Computed values

Within revPBE, L10 FePt [P4/mmm] is found to have a spin moment of iron of 3.05 Bohr magnetons and a spin moment of platinum of 0.38 Bohr magnetons. In the lab, FePt (P4/mmm) shows an ordered moment of 2.8 μB (for Fe, by neutron diffraction, on a bulk sample).